Compound & Symmetry & Functional & Remark & E_f [eV per atom] & experiment \\
\hline
tetragonal CMoTi & I-4m2 & PBE & - & -0.45 & - \\
tetragonal AlGa2InP4 & P-42m & PET-OMAD-S (machine-learned potential) & - & -0.38 & - \\
AgMo3 & P4/mmm & PBE & - & 0.42 & - \\
trigonal BeMgSe2 & P3m1 & PBEsol & - & -0.91 & - \\
trigonal CNbTa & P3m1 & PBEsol & - & -0.61 & - \\
brucite (H2MgO2) & - & PBE+D4 & - & -1.81 & formation enthalpy -924.8 kJ/mol (298.15 K, assessed experimental reference value) \\
cubic VW3 & Fm-3m & PET-OMAD-S (machine-learned potential) & - & -0.07 & - \\
trigonal Ag2CdS2 & P-3m1 & vdW-DF-C09 & - & -0.36 & - \\
hexagonal AuGeLa & P63mc & r2SCAN+D3(BJ)-ATM & - & -0.98 & - \\
trigonal AgIn3 & P-3m1 & SevenNet-0 (machine-learned potential) & doubtful: it relaxed to a cell whose proportions differ from the given one's by over 8% & -0.01 & - \\
trigonal AlGaInP3 & P3m1 & RPBE & doubtful: it includes the strain energy of another functional's geometry & -0.39 & - \\
orthorhombic AlB2NP2 & Imm2 & PBEsol & - & -0.39 & - \\
HfZrC & R3m & LDA & - & -0.71 & - \\
cubic NiW & Pm-3m & revPBE & - & 0.35 & - \\
trigonal AlN3ScY & P3m1 & LDA & - & -1.88 & - \\
Zr3InN4 & Pm-3m & PBE & - & -1.11 & - \\
hexagonal CdGeY & P63/mmc & PET-OMat-S (machine-learned potential) & - & -0.46 & - \\
trigonal CMo2N2Ta & P3m1 & PBE & doubtful: it includes the strain energy of another functional's geometry & -0.50 & - \\
orthorhombic CuI & Cmcm & PET-OMAD-S (machine-learned potential) & - & 0.03 & CuI (zincblende, F-43m): formation enthalpy -68 kJ/mol \\
MgAgAs-type LuPtSb & - & PBEsol & - & -1.18 & - \\
tetragonal BIn2PSb2 & I-4m2 & PBE & - & 0.19 & - \\
cubic Ba3MgS4 & Pm-3m & PBE & - & -1.74 & - \\
cubic ordered Na1.25Li0.75Te & P-43m & LDA & - & -0.94 & - \\
cubic C4TaZr3 & Pm-3m & r2SCAN & doubtful: it includes the strain energy of another functional's geometry & -1.00 & - \\